{"compound": "Ge2BiSbTe4Se", "space_group": "No. 8", "method": "DFT-PBE", "theoretical bandgap energy [eV]": 0.16}
{"compound": "C", "space_group": "No. 227", "lab value": "band gap = 5.33 eV (diamond, 298 K)", "method": "HSE06@PBE", "theoretical bandgap energy [eV]": 5.24}
{"compound": "bcc Ta", "lab value": "band gap = 0 eV (a metal, no gap)", "method": "BLYP", "theoretical bandgap energy [eV]": 0.00}
{"compound": "ScGa3C3(11-20) slab", "space_group": "No. 187", "system": "5.1 Å slab", "method": "DFT-r2SCAN", "theoretical bandgap energy [eV]": 0.00}
{"compound": "HfSi", "system": "(001) surface slab, approximately 8 Å thick", "method": "DFT-PBEsol", "theoretical bandgap energy [eV]": 0.00}
{"compound": "alpha-quartz SiO2(0001) slab", "space_group": "No. 154", "system": "5.4 Å slab", "lab value": "bulk SiO2 (quartz, P3121): band gap = 9.0 eV (approximate)", "method": "DFT (LDA)", "theoretical bandgap energy [eV]": 3.46}
{"compound": "cubic Ag2O", "lab value": "band gap = 1.2 eV (approximate value)", "method": "HSE06@PBE", "theoretical bandgap energy [eV]": 1.22}
{"compound": "Mg2ZnO3(100) slab", "space_group": "No. 12", "system": "19.2 Å slab", "method": "HSE06@PBE", "theoretical bandgap energy [eV]": 4.19}